Calculated properties

DFT-LDA predicts that V3Zn in P4/mmm, #123 (fixed V3Al cell) has a N(E) within ~0.2 eV of EF of 0.985 states/eV per atom and a Fermi-surface average of vF of 2.562 10⁵ m/s. DFT (PBEsol) gives LuPd2Sn in Fm-3m an average volume per atom of 18.1 Å³ per atom. Measurements on LuPd2Sn (Fm-3m) find a volume of 18.34 Å³/atom (diffraction). AM05 predicts that RbKCd2Cl4Br2 in I4/mmm, #139 has an average volume per atom of 29.9 Å³ per atom. OFR2 gives MgSc3Cu2 in P4/mmm, #123 a N(E) within ~0.2 eV of EF of 0.670 states/eV per atom. HSE06 hybrid DFT gives D019 Fe3Ga in P63/mmc (remark: doubtful) an average volume per atom of 13.1 Å³ per atom. As measured, Fe3Ga (Pm-3m) has a volume of 12.67 Å³/atom (diffraction). r2SCAN meta-GGA gives LiZrRhPb in F-43m a formation energy from the elements of -0.62 eV atom⁻¹. r2SCAN meta-GGA predicts that In3Al2AsSb4 in R3m has a lattice parameter a of 4.467 Å, a cell length c of 54.65 Å, a mass per unit volume of 5.067 g/cc, a mean nearest-neighbour distance of 2.682 Å, a shortest As–X distance (X in the first shell) of 2.458 Å and a maximum first-shell bond length around arsenic of 2.704 Å. DFT-LDA predicts that NaSrSeCl in R3m, #160 has a formation energy from the elements of -1.94 eV atom⁻¹. PET-OMat-S (machine-learned potential) predicts that AgBi3S6 in P-1, #2 (uniaxial [010] strain of +1.6%) has a strain energy Es of 1.165 meV atom⁻¹ and a uniaxial normal stress (compression negative) of 0.946 GPa. r2SCAN meta-GGA gives MgY2O4 in Cmcm, #63 (remark: doubtful) a directional harmonic mean hole mass ⟨1/mh*⟩⁻¹ of 1.181 m_0. r2SCAN meta-GGA gives Zn5Se4Te in I-4m2 (+1% biaxial strain in the (100) plane) a minimum optical phonon frequency ω_min at the Γ point (imaginary modes negative) of 48.39 cm⁻¹. HSE06 hybrid DFT gives ZnAl2B6 in P6/mmm, #191 an average volume per atom of 8.6 Å³ per atom. PET-OMat-S (machine-learned potential) predicts that CrB-type NbB (+1.5% (010) biaxial strain) (remark: without LO-TO splitting) has an ω_max(Γ) of 561 cm⁻¹. r2SCAN+rVV10 predicts that PbFBr in P21/m has an average volume per atom of 26.5 Å³ per atom. Experimentally, PbFBr (P4/nmm) has a volume of 22.10 Å³/atom (diffraction). HSE06 hybrid DFT gives Si3Te4 in R-3m, #166 (fixed Ge3Te4 cell) (remark: doubtful) a N(E) within ~0.2 eV of EF of 0.453 states/eV per atom. HSE06 hybrid DFT gives CdZn4Se4Te in Imm2, #44 a formation energy from the elements of -0.78 eV atom⁻¹. r2SCAN meta-GGA gives La2OsPd in Amm2, #38 (remark: doubtful: two programs disagree under PBEsol) a Fermi-surface average of vF of 4.084 10⁵ m/s. HISS gives HfPd2 in Fmmm a calculated band gap of 0.00 eV. HSE06 hybrid DFT predicts that hcp Al (strained +2.4% in shear between [1-100] and [0001]) has a minimum optical phonon frequency ω_min at the Γ point (imaginary modes negative) of 140.2 cm⁻¹. DFT (PBEsol) predicts that InAuSb2 in P3m1, #156 has an average volume per atom of 31.1 Å³ per atom. HSE06+BSE gives NaLa2TaSO5 in Pc, #7 (remark: doubtful) a binding energy of the lowest zero-momentum exciton of 0.916 eV, an energy of the first bright exciton of 4.049 eV and a RI at 589 nm (incl. excitons) of 2.161. DFT-LDA gives ordered W0.5Mo0.5Pt in P4/mmm, #123 (fixed WMoRh2 cell) (remark: doubtful) a Fermi-surface average of vF of 3.806 10⁵ m/s. r2SCAN meta-GGA predicts that ordered In0.125Ga0.875Sb in R3m, #160 has a mass per unit volume of 5.527 g/cc, a mean nearest-neighbour distance of 2.663 Å, a lattice parameter a of 4.374 Å, a cell length c of 85.80 Å and a mean Sb-site bond distance (CN = 4) of 2.680 Å. PET-OMAD-S (machine-learned potential) predicts that ZrTi2Al4 in I4/mmm has an average volume per atom of 16.9 Å³ per atom. r2SCAN meta-GGA gives Ca2SnGeSe4 in P2/m (-1.5% biaxial strain in the (001) plane) a lattice parameter a of 7.128 Å, a b-axis length of 4.112 Å, a cell length c of 7.350 Å, a mass per unit volume of 4.784 g/cc, a mean nearest-neighbour distance of 2.924 Å and a shortest Ca–X distance (X in the first shell) of 2.913 Å. MACE-MPA-0 (machine-learned potential) predicts that Ta4Nb3 in P6/mmm, #191 (-3.6% (0001) biaxial strain) has a minimum optical phonon frequency ω_min at the Γ point (imaginary modes negative) of 94.67 cm⁻¹. r2SCAN meta-GGA predicts that Al5C3N in P63mc (+1.5% biaxial strain in the (10-10) plane) has a minimum optical phonon frequency ω_min at the Γ point (imaginary modes negative) of 83.01 cm⁻¹, a relative permittivity εr (electronic contribution, averaged over directions) of 6.554 and a long-wavelength index of refraction (isotropic average) of 2.560. MN15-L gives Co2MnNiB2 in Fmm2, #42 (remark: doubtful) a N(E) within ~0.2 eV of EF of 0.786 states/eV per atom, a spin polarization near the Fermi level of 38.58 % and a highest spin moment of any atom of 3.757 μB. SevenNet-0 (machine-learned potential) predicts that Hf4ZnAlC2 in P-6m2, #187 has an isotropic shear modulus μ (Hill approximation) of 51.30 GPa, a Young's modulus (Voigt–Reuss–Hill average) of 135.3 GPa, an elastic stiffness coefficient c11 of 204.7 GPa, an elastic stiffness coefficient c12 of 80.68 GPa, an elastic stiffness coefficient c13 of 96.28 GPa and an elastic stiffness coefficient c33 of 166.2 GPa. HSE06 hybrid DFT gives Ta3Sb in Pm-3m a calculated band gap of 0.00 eV. Experiment gives Ta3Sb (A15, Pm-3n) a band gap of 0 eV (a metal, no gap). optPBE-vdW predicts that KRb3Sr4BiAs3 in I4mm, #107 has a directional harmonic mean hole mass ⟨1/mh*⟩⁻¹ of 0.941 m_0 and an enthalpy of mixing ΔH_mix from the I4mm end members KRb3Sr4Bi4 and KRb3Sr4As4 of 9.271 meV atom⁻¹. DFT (PBEsol) gives RbZnInBr6 in P312, #149 an εs of 8.0.